Calculated properties

* CaSc3N [Pm-3m]: r²SCAN+SOC calculated energy band gap 0.0 eV
* BeZn3S4 [I-42m]: r2SCAN mass density 3.814 g cm⁻³, nearest-neighbor distance averaged over all atoms 2.204 Å, unit cell dimension a 5.262 Å, lattice constant c 10.48 Å, average nearest-neighbor distance around S (CN = 4) 2.279 Å
* C38-type MnAlGe: r²SCAN+rVV10 magnetic moment 0.8 μB/atom; vs experiment: saturation moment per atom 0.567 μB (Cu2Sb type, spontaneous moment)
* YHCl2 [P63/mmc]: HSE06+D3(BJ) lowest zone-center optical phonon frequency (negative if imaginary) 27.89 1/cm
* PtTe [R-3m]: rVV10 volume per atom 24 A^3/atom; vs experiment: volume 22.65 Å³/atom (diffraction)
* NbIrSi [F-43m]: PBEsol (remark: doubtful) static dielectric constant κ 30
* TiNbGe [Pmmn]: PET-OMAD-S (machine-learned potential) volume per atom 17 A^3/atom
* AlB3N3P [Cm]: PET-OMat-S (machine-learned potential) volume per atom 10 A^3/atom
* TaCoGe [P4/nmm]: HISS calculated energy band gap 0.0 eV
* In4As3Bi [P-43m]: r2SCAN aggregate compressional wave velocity VP 3.725 km/s, transverse elastic wave velocity in the polycrystal 2.021 km/s, Debye temperature derived from elastic moduli 214.1 K
* Ta2NbV3C3 [P3m1]: PET-OMat-S (machine-learned potential) volume per atom 13 A^3/atom
* CsRbAu2F8 [Imm2]: r2SCAN volume per atom 18 A^3/atom
* BaZnAsF [P4/nmm]: r2SCAN lowest zone-center optical phonon frequency (negative if imaginary) 67.22 1/cm, average lattice thermal conductivity at 300 K 4.330 W m-1 K-1, κL (⊥ c, 300 K) 4.680 W m-1 K-1, average lattice thermal conductivity of the isotopically pure crystal at 300 K 4.357 W m-1 K-1
* Ge7Si [Cm]: SevenNet-0 (machine-learned potential) (remark: without LO-TO splitting) top zone-centre optical mode 302 1/cm
* MgRu2ZnGa2 [P-3m1]: PBEsol density of states within about 0.2 eV of the Fermi energy 0.460 states/eV per atom, G_Hill 44.36 GPa, E_Hill 121.2 GPa, single-crystal elastic constant C11 277.8 GPa, single-crystal elastic constant C12 124.6 GPa, single-crystal elastic constant C13 74.25 GPa
* Zn3CdAs8 [P-3m1]: r2SCAN max. Γ phonon freq. (computed cell) 198.7 1/cm, energy relative to the composition-weighted average of CdAs2 and ZnAs2 in their P-3m1 forms 10.49 meV/atom